Nb4CoP (P4/mcc): calculated and measured properties

Lattice constant c
- expt.: 4.996 Å (Nb4CoSi type, X-ray diffraction)
- calculated, GGA-PBE: 5.012 Å
- calculated, r²SCAN: 4.995 Å

Lattice constant a
- expt.: 6.118 Å (diffraction)
- calculated, GGA-PBE: 6.133 Å
- calculated, r²SCAN: 6.115 Å

Density
- expt.: 8.2 g/cm³ (Nb4CoSi type, X-ray density, X-ray diffraction)
- calculated, r2SCAN+rVV10: 8.24 g/cm³
- calculated, r²SCAN: 8.18 g/cm³
- calculated, GGA-PBE: 8.12 g/cm³